Calculated properties

We ran GAM on Zr3Hf3GeSi2 (P-62m) and found that its V/N is 18.9 Å^3/atom.
When Y3Lu3Ta2O14 (C2) (+2.4% shear strain between [010] and [001]) is calculated with MACE-MPA-0 (machine-learned potential), the strain energy per atom is 2.305 meV atom⁻¹ and the shear stress component is 2.315 GPa.
We ran DFT (r2SCAN) on MnAu7 (I4/mmm) and found that its total magnetic moment per atom is 0.00 Bohr magnetons per atom.
We ran r2SCAN+rVV10 on NaCrHfTe4 (Cm) (collinear AFM, moments changing sign from one (001) plane to the next) and found that its maximum atom-resolved spin moment is 3.310 μ_B.
We ran DFT (r2SCAN) on CuZnGa2 (Cmcm) ((010) plane strained biaxially by -3%) and found that its unit cell dimension a is 3.705 Å, its b is 8.838 Å, its cell length c is 7.211 Å, its density ρ is 7.549 g/cm³, its mean nearest-neighbour distance is 2.478 Å and its d_min(Cu–first shell) is 2.469 Å.
When BaPd5 (F-43m) is calculated with mBEEF (remark: doubtful: it includes the strain energy of another functional's geometry), the formation enthalpy is -0.19 eV per atom.
We ran DFT (PBEsol) on ordered AlP0.25As0.25Sb0.5 (Cm) (under uniaxial strain of +3% in the [001] direction, other dimensions fixed) and found that its strain energy per atom is 7.855 meV atom⁻¹ and its applied uniaxial stress (σ > 0 for tension) is 3.321 GPa.
When FeSeO (P2_1/c) is calculated with DFT (PBEsol), the formation enthalpy is -0.64 eV per atom.
When YGaB2O6 (R-3) is calculated with SevenNet-0 (machine-learned potential), the Hill shear modulus is 64.17 GPa, the Young's modulus (Voigt–Reuss–Hill average) is 168.2 GPa, the C11 is 294.8 GPa, the C12 is 121.8 GPa, the C13 is 91.77 GPa and the C33 is 182.5 GPa.
When Sn5Se6 (R-3m) is calculated with vdW-DF-cx, the V/N is 26.8 Å^3/atom.
When CsDyO2 (R-3m) is calculated with SevenNet-0 (machine-learned potential), the Hill shear modulus is 37.34 GPa, the Young's modulus (Voigt–Reuss–Hill average) is 96.55 GPa, the C11 is 162.6 GPa, the C12 is 55.94 GPa, the C13 is 32.64 GPa and the C33 is 138.1 GPa.
We ran BEEF-vdW on BaBi4O6Br2 (I4/mmm) and found that its formation enthalpy is -1.48 eV per atom.
When Ru3Cu2Si5 (R-3m) is calculated with DFT (r2SCAN), the density ρ is 7.610 g/cm³, the mean nearest-neighbour distance is 2.509 Å, the unit cell dimension a is 4.105 Å, the cell length c is 25.61 Å and the average nearest-neighbor distance at the 8-coordinate Cu site is 2.527 Å.
We ran PET-OMat-S (machine-learned potential) on Ti3GaVSe8 (R3m) and found that its bulk elastic modulus is 48 GPa.
When SrCoPdO6 (P-31m) is calculated with hybrid DFT (HSE06), the total magnetic moment per atom is 0.11 Bohr magnetons per atom.
When Sc2HfN3 (P-3m1) is calculated with LAK, the average DOS within approximately ±0.2 eV of the Fermi level is 0.172 states/eV per atom.
As measured, Ga (Cmce) has a band gap of 0 eV (a metal, no gap). We ran HSE03 on Ga (Pa-3) and found that its calculated E_gap is 0.00 eV.
We ran hybrid DFT (HSE06) on ordered Sr0.5Ca0.5Ni2F6 (C2/m) ((001) plane strained biaxially by +2%) and found that its maximum atom-resolved spin moment is 1.793 μ_B, its strain energy per atom is 3.012 meV atom⁻¹ and its mean in-plane stress (negative in compression) is 1.978 GPa.
We ran DFT (PBEsol) on Sc2RuAlO6 (R-3) and found that its total magnetic moment per atom is 0.10 Bohr magnetons per atom.
We ran HSE06+D3(BJ) on GaSb5 (C2/c) (under an applied pressure of 6 GPa) and found that its average DOS within approximately ±0.4 eV of the Fermi level is 0.379 states/eV per atom.
When La6GeSb2 (Amm2) is calculated with SevenNet-0 (machine-learned potential) (remark: doubtful), the formation enthalpy is -0.83 eV per atom.
When Rh4CuNiAl6 (C2/m) is calculated with DFT (r2SCAN), the average DOS within approximately ±0.4 eV of the Fermi level is 0.379 states/eV per atom, the Hill shear modulus is 70.94 GPa, the Young's modulus (Voigt–Reuss–Hill average) is 189.3 GPa, the ν_H is 0.334, the longitudinal sound velocity v_l (polycrystalline) is 6.202 km/s and the aggregate shear-wave velocity V_S is 3.094 km/s.
When Cr3Pt5 (P4/mmm) is calculated with DFT (PBEsol) (remark: doubtful: it relaxed to a cell whose proportions differ from the given one's by over 8%), the average DOS within approximately ±0.2 eV of the Fermi level is 1.000 states/eV per atom, the degree of spin polarisation around E_F is 5.27 % and the maximum atom-resolved spin moment is 0.361 μ_B.
We ran DFT (PBEsol) on MnBi2S4 (C2/m) (FM state) and found that its maximum atom-resolved spin moment is 4.059 μ_B.